Formula, Space group, observed, Method, Result
Ca3CdO4, Cmmm, -, DFT-HSE06, theoretical least direct gap 4.49 eV
Tl2WO4, P-3m1, -, DFT-HSE06, theoretical least direct gap 4.41 eV; theoretical band gap with spin-orbit coupling 4.00 eV
Ge3P4, P-43m, -, DFT-HSE06, theoretical least direct gap 0.81 eV
CsLaW2O8, P4/nnc, -, DFT-HSE06, theoretical least direct gap 6.13 eV; density 6.02 g/cm³; energy above competing phases -28 meV/atom
CaTaO4, P-1, -, DFT-HSE06, theoretical least direct gap 5.36 eV
KCl, -, band gap = 8.1 eV (threshold of recombination-luminescence excitation), DFT-HSE06, theoretical least direct gap 6.60 eV
SnNb2O6, Pnma, -, DFT-HSE06, theoretical least direct gap 2.53 eV
BiInS2, P21/m, -, r2SCANh, theoretical least direct gap 0.44 eV; density 6.02 g/cm³; energy above competing phases 21 meV/atom
Zn2FeAl3O8, R-3m, -, DFT-HSE06, theoretical least direct gap 3.78 eV
OsAsSe, P21/c, -, DFT-HSE06, theoretical least direct gap 2.15 eV; theoretical band gap with spin-orbit coupling 1.77 eV
Na2PdF5, C2/m, -, DFT-HSE06, theoretical least direct gap 3.02 eV
GaAlSbAs, R3m, -, HSE06+D3, theoretical least direct gap 0.35 eV; theoretical band gap with spin-orbit coupling 0.14 eV; density 4.86 g/cm³; energy above competing phases 99 meV/atom
Fe4Ti2O9, P1, -, r2SCAN+U, theoretical least direct gap 1.45 eV
Ba2CuO2Br, R-3m, -, DFT-HSE06, theoretical least direct gap 3.82 eV; theoretical band gap with spin-orbit coupling 3.80 eV
FeAsS, P21/c, band gap = 0.78 eV, DFT-HSE06, theoretical least direct gap 1.66 eV; theoretical band gap with spin-orbit coupling 1.30 eV
Cs3As2Br9, P-3m1, -, r2SCANh, theoretical least direct gap 2.71 eV; theoretical band gap with spin-orbit coupling 2.67 eV; density 4.25 g/cm³; energy above competing phases -35 meV/atom
Zn4V2O9, P21, -, r2SCAN+U, theoretical least direct gap 2.76 eV
Cu2MgGeSe4, I-42m, -, DFT-HSE06, theoretical least direct gap 1.22 eV
β-K2AgF4, -, -, DFT-HSE06, theoretical least direct gap 2.77 eV
Li2HgSBr2, Cmc21, -, HSE06+D3, theoretical least direct gap 4.67 eV; theoretical band gap with spin-orbit coupling 4.55 eV; density 4.68 g/cm³; energy above competing phases 43 meV/atom
ZnTaO3, P-1, -, DFT-HSE06, theoretical least direct gap 1.58 eV; theoretical band gap with spin-orbit coupling 1.22 eV; density 8.69 g/cm³; energy above competing phases 211 meV/atom
Li2MgSiSe4, Pmn21, -, DFT-HSE06, theoretical least direct gap 3.53 eV
KTaO3, Pm-3m, "smallest direct gap = 4.35 eV (single crystal, spectroscopic ellipsometry), density = 7.022 g/cm³ (cubic perovskite, calculated from crystal structure)", DFT-HSE06, theoretical least direct gap 4.24 eV; density 7.03 g/cm³; energy above competing phases -65 meV/atom
Sb2Se3, P-31m, "Sb2Se3 (orthorhombic, Pnma): smallest direct gap = 1.17 eV (298 K)", DFT-r2SCAN, theoretical least direct gap 2.27 eV
KSbTe2, R-3m, -, DFT-HSE06, theoretical least direct gap 1.66 eV
Ge2Te3, P-1, -, DFT-r2SCAN, theoretical least direct gap 1.13 eV
Ga2Se3, P61, "Ga2Se3 (α, sphalerite, F-43m): smallest direct gap = 2.1 eV; Ga2Se3 (β, Cc): band gap = 1.98 eV (300 K, electrical)", DFT-HSE06, theoretical least direct gap 1.94 eV; theoretical band gap with spin-orbit coupling 1.90 eV
Zr2N2S, P63/mmc, "Zr2N2S (P63/mmc): optical gap = 2.9 eV (film, nanostructure, 99 nm, ellipsometry)", DFT-HSE06, theoretical least direct gap 2.64 eV; theoretical band gap with spin-orbit coupling 1.43 eV
Zn2In2Se5, R3m, -, DFT-HSE06, theoretical least direct gap 0.54 eV
Na2MgGeO4, Pc, -, DFT-HSE06, theoretical least direct gap 5.27 eV; theoretical band gap with spin-orbit coupling 5.16 eV
quadruple perovskite CaCu3Mn4O12, Im-3, -, DFT-r2SCAN, theoretical least direct gap 0.88 eV
Bi2WO6, Aea2, Bi2WO6 (Pca21): density = 9.5 g/cm³, DFT-HSE06, theoretical least direct gap 3.55 eV; theoretical band gap with spin-orbit coupling 3.52 eV; density 9.11 g/cm³; energy above competing phases -37 meV/atom